Q: What does PBEsol give for Na2Te (Fm-3m)?
A: The Voigt–Reuss–Hill shear modulus is 11.34 GPa, the VRH Young's modulus is 28.65 GPa, the elastic stiffness coefficient c11 is 34.27 GPa, the elastic stiffness coefficient c12 is 13.18 GPa and the elastic stiffness coefficient c44 is 11.90 GPa.

Q: What does PBEsol give for B2 RhY?
A: The Voigt–Reuss–Hill shear modulus is 37.77 GPa, the VRH Young's modulus is 102.7 GPa, the elastic stiffness coefficient c11 is 167.1 GPa, the elastic stiffness coefficient c12 is 98.95 GPa, the elastic stiffness coefficient c44 is 40.43 GPa and the Poisson's ratio from the Hill-averaged bulk and shear moduli is 0.359.

Q: What does PET-OMAD-S (machine-learned potential) give for D022 TlPd3?
A: The Voigt–Reuss–Hill shear modulus is 45.12 GPa, the VRH Young's modulus is 123.4 GPa, the elastic stiffness coefficient c11 is 203.2 GPa, the elastic stiffness coefficient c12 is 109.8 GPa, the elastic stiffness coefficient c13 is 146.2 GPa and the elastic stiffness coefficient c33 is 191.4 GPa.

Task: estimate the PBEsol result for B1 NaBr.
Answer: Voigt–Reuss–Hill shear modulus 12.19 GPa, VRH Young's modulus 30.79 GPa, elastic stiffness coefficient c11 45.89 GPa, elastic stiffness coefficient c12 9.48 GPa and elastic stiffness coefficient c44 9.28 GPa
In experiments on NaBr (Fm-3m), the shear modulus is 11.6 GPa, the Young's modulus is 29.26 GPa (NaCl structure, polycrystal, 298 K, Voigt-Reuss-Hill average of single-crystal constants, from single-crystal elastic constants), the C11 is 40.12 GPa (NaCl structure, single crystal, 298 K, adiabatic, ultrasonic), the C12 is 10.13 GPa (single crystal, 298 K) and the C44 is 9.98 GPa (cubic, single crystal, 300 K).

Q: What does GFN1-xTB (tight binding) give for N4 Nb1 Ti3 (Cmmm, orthorhombic)?
A: The Voigt–Reuss–Hill shear modulus is 119.1 GPa, the VRH Young's modulus is 306.8 GPa, the Poisson's ratio from the Hill-averaged bulk and shear moduli is 0.288, the aggregate compressional wave velocity V_P is 7.493 km s⁻¹, the shear sound speed (polycrystalline) is 4.088 km s⁻¹ and the Θ_D (elastic) is 664.6 K.

Q: What does PBEsol give for K4 P2 Zn1 (R-3m, rhombohedral)?
A: The Voigt–Reuss–Hill shear modulus is 8.94 GPa, the VRH Young's modulus is 23.08 GPa, the elastic stiffness coefficient c11 is 33.35 GPa, the elastic stiffness coefficient c12 is 11.04 GPa and the elastic stiffness coefficient c13 is 8.06 GPa.

Q: What does PBEsol give for antifluorite Na2Se (Fm-3m, cubic)?
A: The Voigt–Reuss–Hill shear modulus is 15.23 GPa, the VRH Young's modulus is 38.00 GPa, the elastic stiffness coefficient c11 is 45.73 GPa, the elastic stiffness coefficient c12 is 14.81 GPa and the elastic stiffness coefficient c44 is 15.07 GPa.

Task: estimate the PBEsol result for wurtzite ZnO (P63mc, hexagonal) ((0001)-plane biaxial strain: +1%).
Answer: Voigt–Reuss–Hill shear modulus 40.23 GPa, VRH Young's modulus 110.2 GPa, elastic stiffness coefficient c11 200.6 GPa, elastic stiffness coefficient c12 121.4 GPa and elastic stiffness coefficient c13 106.3 GPa
In experiments on unstrained ZnO (P63mc), the Young's modulus is 122 GPa (single crystal) and the C11 is 209.7 GPa (single crystal, 300 K). In experiments on unstrained ZnO (zincite, P63mc), the shear modulus is 44.2 GPa (polycrystal, 298 K, 99% dense, ultrasonic interferometry), the C12 is 120 GPa (single crystal, 298 K) and the C13 is 105.1 GPa (single crystal, 298 K).